Calculated properties

Formula, Symmetry, Theory, Remark, Result, experiment
Y₂Ni₂Ga₃, C2/m, rVV10, doubtful: it includes the strain energy of another functional's geometry, E_form -0.56 eV per atom, -
C₁₃H₁₀N₄O₅, C2, PET-MAD-S 1.6+D3(BJ) (machine-learned potential), -, atomic volume 9.6 A^3/atom, "volume = 9.89 Å³/atom (120 K, diffraction)"